Calculations on La9Ni5O19 (Fmm2) with r2SCAN+U yield a volume of 14.3 Å³/atom.
With r2SCAN+U, we obtain for AlRuVO5 (P21/c) a volume of 9.6 Å³/atom.
Calculations on CaCu3TiTc3O12 (R-3) with r2SCAN+U yield a volume of 10.4 Å³/atom.
With DFT (r2SCAN), we obtain for Sr3Y2Sb4 (Pnma) a volume of 35.9 Å³/atom.
With r2SCAN+rVV10, we obtain for PtTi2Te4 (P21/m) a volume of 26.1 Å³/atom.
Calculations on CaTcO3 (Pnma) with SCAN yield a volume of 11.5 Å³/atom. Measurements on it find a volume of 11.56 Å³/atom (293 K, diffraction).
Calculations on Pt2Se (P42/nnm) (non-spin-polarized) with r2SCAN+rVV10 yield a volume of 19.4 Å³/atom.
With DFT (r2SCAN), we obtain for ZrMn2Ir3 (P-3m1) a volume of 15.3 Å³/atom.
Calculations on CsMnIrH6 (P4/nmm) with DFT (r2SCAN) yield a volume of 13.6 Å³/atom.
With DFT (r2SCAN), we obtain for Sc29Ta8Ag38Al5 (I-42m) a volume of 19.0 Å³/atom.
Calculations on CaPtGa2O5 (Pnma) with DFT (r2SCAN) yield a volume of 12.1 Å³/atom.
Calculations on Zn2OS (P21) with r2SCAN+rVV10 yield a volume of 15.4 Å³/atom.